DFT results

1. AgCrP₂Se₆ (C2), 2D slab, 2 layers: rev-vdW-DF2 ionization potential 5.43 eV
2. beta-NaFeO2-type MgSiN₂, (0 1 0) face, 12.9 Å film: rev-vdW-DF2 ionization potential 5.73 eV
3. MgBe₃O₄ (P3m1), (112̄0) face, 4.3 Å film: HSE06@PBE ionization potential 7.27 eV
4. stishovite (SiO₂) (P4₂/mnm), (1 0 0) face, 6.3 Å film: HSE06@PBE ionization potential 10.09 eV; vs experimental value: SiO2 (amorphous): ionisation energy = 9.4 eV
5. AlB₂N₃ (P3m1), (112̄0) face, 5.5 Å film: PBEsol ionization potential 5.31 eV
6. AgAlO₂ (Pna2₁), (0 1 0) face, 10.3 Å film: LAK ionization potential 6.08 eV
7. ordered InSe₀.₅S₀.₅, P atom occupying a Se lattice site (PSe) in a sheet, 1 in 9: r2SCAN (remark: doubtful) ionization potential 6.26 eV
8. LiMgN, thin (101)-oriented layer, about 12 Å thick, with Ag for the outermost Li: PBEsol ionization potential 3.20 eV
9. ordered W₀.₅Mo₀.₅Se₂ (Pmma), 2D slab, 3 layers: PBE+D3(BJ) ionization potential 4.91 eV
10. SnGeSeTe (Pm), 2D slab, 3 layers: LDA (remark: doubtful) ionization potential 4.07 eV
11. orthorhombic GeSe, 2D slab, 1 layer: r2SCAN ionization potential 4.61 eV; vs experimental value: GeSe (orthorhombic layered, Pnma): ionisation energy = 5.48 eV (XPS)
12. CdZnTe2 (R3m), (11-20) surface, 6.8 Å film: PW91 ionization potential 5.31 eV
13. Li₃Al₂GaO₆ (C2/m), (0 1 0) face, 12.8 Å film: PBE ionization potential 5.97 eV
14. InGaO2 (R3m), sheet, 2 layers: LDA (remark: doubtful) ionization potential 6.04 eV
15. ST12 Ge, (0 0 1) face, 8.9 Å film, hydrogen-capped: HSE06@PBE ionization potential 5.38 eV
16. B2NP (P3m1), (11-20) surface, 7.2 Å film: PBE ionization potential 4.89 eV